First-principles data

Sr4SeTe3 in Cmmm
functional: PET-MAD-S 1.6 (machine-learned potential)
volume: 35.7 Å³ per atom

TaTiCo3Cu in R3m, uniaxial [0001] strain of +1.6%
functional: MS-B86bl
density of states within about 0.2 eV of the Fermi level: 1.145 states/eV per atom

iron digermanide in I4/mcm, shear strain of +4.5% between the [110] and [001] directions
functional: DFT (r2SCAN)
calculated band gap: 0.00 eV
expt.: unstrained FeGe2 (I4/mcm): band gap = 0 eV (metallic, no gap)

Rh3AgCu2Al2 in Pmmm, uniaxial [010] strain of +1.6%
functional: MS0
density of states within about 0.2 eV of the Fermi level: 0.387 states/eV per atom